* lithium triniobate in Cm, at 2 GPa: DD-RSH-CAM computed band gap 5.04 eV; vs observed: LiNb3O8 (P21/c) at ambient pressure: band gap 3.76 eV (powder, diffuse reflectance)
* Zr2RuHg in P4/mmm, on the lattice of Zr2RuZn: SCAN+rVV10 density of states within about 0.2 eV of the Fermi level 0.643 states/eV per atom, mean Fermi velocity 3.825 10⁵ m/s
* W3MoAl2C2 in P3m1: r2SCAN density of states within about 0.2 eV of the Fermi level 0.542 states/eV per atom
* Bi2VSbO8 in I-4, at 5 GPa: DD-r2SCANH computed band gap 3.75 eV
* CdAl4As4Se in R3m: PBEsol (remark: without LO-TO splitting) highest zone-center phonon 382 cm⁻¹
* BeZnHgTe3 in Cc: SevenNet-l3i5 (machine-learned potential) (remark: without LO-TO splitting) highest zone-center phonon 375 cm⁻¹
* CdHgZn4Se6 in P3m1: PBEsol bulk modulus 59 GPa
* TiGeO4 in I-4m2, -2.4% biaxial strain in the (110) plane: optB88-vdW volume 11.1 Å³ per atom